First-principles data

| Crystal | Space group | Case | Functional | Remark | Result | experiment |
|---|---|---|---|---|---|---|
| Mg | Fm-3m | - | r2SCAN+D3(BJ) | - | density of states within about 0.4 eV of the Fermi level 0.426 states/eV per atom | - |
| delta-Ni3Ta | - | - | PET-OMat-S (machine-learned potential) | - | volume 12.3 Å³/atom | volume = 12.34 Å³/atom (diffraction) |
| rhombohedral Al2GaInP4 | R3m | cadmium replacing aluminum (site 1 of 2), 1 in 8 | DFT-r2SCAN | - | substitution energy 2.02 eV | - |
| rhombohedral Ga2AlInO6 | R3 | - | MACE-MPA-0 (machine-learned potential) | - | elastic Debye temperature 564.8 K | - |
| BaTa2O6 | Pbam | - | DFT-PBE | - | calculated band gap 2.82 eV | BaTa2O6 (orthorhombic): band gap = 4.1 eV |
| monoclinic Nb3TaPN3 | Pm | neutral hydrogen at an interstitial site, 32-atom cell | r2SCAN+D3(BJ) | doubtful: the average over energy may be far from the value at the Fermi level itself, and can even change the other way | density of states within about 0.4 eV of the Fermi level 0.123 states/eV per atom | - |
| InSb3Te6 | - | neutral vacant tellurium site (site 1 of 6) in a sheet, 20-atom cell, from the pure elements | MACE-MPA-0 (machine-learned potential) | - | formation energy 0.78 eV | - |
| HfZrN2 | Pmma | Cl substituting for N (next to 4 Hf and 2 Zr), 1 in 16 | DFT-PBE | - | density of states within about 0.4 eV of the Fermi level 0.271 states/eV per atom | - |